How well do first-principles methods describe rock-salt InN?

Bulk modulus: calculated: DFT (PBEsol) 179.2 GPa; DFT-LDA 189.3 GPa; DFT (PBE) 159.3 GPa; r²SCAN+rVV10 191 GPa; PET-OMat-S (machine-learned potential) 150.3 GPa; MACE-MPA-0 (machine-learned potential) 170.9 GPa; CHGNet 0.3.0 (machine-learned potential) 99.06 GPa; r2SCAN meta-GGA 186 GPa; vdW-DF2 106.2 GPa; PET-MAD-S 1.6 (machine-learned potential) 187.4 GPa; WC 172 GPa; revPBE 149.8 GPa; SCAN 197.1 GPa; HSE06 hybrid DFT 192.8 GPa | measured: 170 GPa; 163 GPa (rock-salt, high-pressure phase, zero-pressure value, energy-dispersive XRD)